stannite Cu2CdSnSe4 (I-42m), -2.4% biaxial strain in the (001) plane / DFT-HSE06 / calculated smallest direct gap: 0.585 eV [measured: unstrained Cu2CdSnSe4 (I-42m): band gap = 0.96 eV]
CsSrBr3 (Pnma), -2.25% uniaxial strain along [010], other dimensions held / PET-OMAD-S (machine-learned potential) / energy relative to the unstrained cell: 2.083 meV/atom / uniaxial stress, positive in tension: -0.762 GPa
rocksalt hafnium nitride (Fm-3m) / DFT-PBEsol / density of states within about 0.2 eV of the Fermi level: 0.298 states/eV per atom / mean Fermi velocity: 11.06 10⁵ m/s / shear modulus (Hill average): 173.0 GPa / Young's modulus (Hill average): 433.8 GPa / elastic constant C11: 657.0 GPa / elastic constant C12: 112.0 GPa [measured: shear modulus = 174 GPa (rock salt), Young's modulus = 411 GPa (rock salt), C11 = 679 GPa (295 K, neutron scattering), C12 = 119 GPa (rock salt)]
19H-silicon carbide, +3% uniaxial strain along [0001] / Tersoff (force field) / energy relative to the unstrained cell: 15.11 meV/atom / uniaxial stress, positive in tension: 15.70 GPa
Sr2SnPbO6 (Pmm2) / DFT-PBEsol (remark: doubtful) / density of states within about 0.2 eV of the Fermi level: 0.018 states/eV per atom
tetragonal PtCs<sub>3</sub>F<sub>5</sub> (P4/mbm) / MACE-MPA-0 (machine-learned potential) / lowest optical phonon at the zone centre (negative if imaginary): -46.27 cm⁻¹
V9Re4As (P63/mmc) / DFT-PBE / volume: 14.9 Å³ per atom
trigonal WSTe (P-3m1) / PBE+D3(BJ) / lattice constant a: 3.321 Å / lattice constant c: 12.98 Å / density: 9.203 g/cm³ / mean distance to the nearest neighbour: 2.523 Å